At the DFT (PBEsol) level, CrWCl5F (P1) (remark: not the ground state) shows a V/N of 19.7 Å³/atom.
According to HSE12, LiCuSc2S4 (I-42m) (cell parameters taken from LiCuSc2Se4) has a computed smallest direct gap of 3.233 eV.
According to DFT (PBEsol), PbMgCd2Zn2Se6 (Cm) has a shear modulus (VRH average) of 14.16 GPa, a Young's modulus E in the Hill approximation of 38.06 GPa, a frequency of the highest optical mode at Γ in the computed cell of 289.1 cm-1, a Poisson's ratio ν_H in the Hill approximation of 0.344, a polycrystalline longitudinal elastic wave velocity v_l of 3.245 km s⁻¹ and a transverse elastic wave velocity in the polycrystal of 1.583 km s⁻¹.
At the DD-r²SCANH+SOC level, RbLiZrF6 (P312) shows a computed energy band gap of 13.48 eV.
According to DFT (PBEsol), Mg2RuGa (Imm2) has a lowest ω_opt(Γ) (< 0 if imaginary) of 86.77 cm-1, an electron-phonon mass enhancement parameter λ of 0.264 and a mean free path l_e of conduction electrons at 300 K of 9.697 nm.
According to AM05, SrPtGe3 (Fmm2) has an electronic density of states near the Fermi level (within about 0.4 eV) of 0.318 states/eV per atom.
According to PET-OMat-S (machine-learned potential), BaYCa2Pt (P4/mmm) has an E_f of -0.45 eV/atom.
According to HISS+SOC, HfIrSn (F-43m) has an electronic density of states near the Fermi level (within about 0.2 eV) of 0.885 states/eV per atom and an average Fermi velocity of 3.262 10⁵ m/s.
According to PBE0, Na3AlP2 (Ibam) has a V/N of 22.4 Å³/atom. As measured, Na3AlP2 (Ibam) has a volume of 22.63 Å³/atom (diffraction).
According to r2SCAN meta-GGA, Sc2InGa2N5 (C2/m) has a V/N of 10.9 Å³/atom.
According to rVV10, CaAgSeBr (R-3m) (cell parameters taken from CaAgSeI) has a computed smallest direct gap of 1.417 eV.
According to r²SCAN+rVV10, ZrV4W (F-43m) (at 9 GPa) has an electronic density of states near the Fermi level (within about 0.2 eV) of 1.327 states/eV per atom.
According to r2SCAN meta-GGA, Zn2OS (Cm) has a ρ of 4.879 g/cm³, an avg. NN distance r_NN of 2.063 angstrom, a cell parameter a of 11.65 angstrom, a b-axis lattice constant of 3.541 angstrom, a length of lattice vector c of 6.024 angstrom and a conventional unit cell angle β of 101.6 °.
At the DFT-LDA level, Cs3PS3 (R3m) (-1.5% uniaxial strain along [1-100]) shows a V/N of 30.2 Å³/atom.
According to r2SCAN meta-GGA, In4Al3P6Sb (Cm) has a V/N of 24.5 Å³/atom.
At the r2SCAN meta-GGA level, InGa5As3Sb3 (P3m1) (+1.6% equibiaxial strain in (0001)) shows a V/N of 27.4 Å³/atom.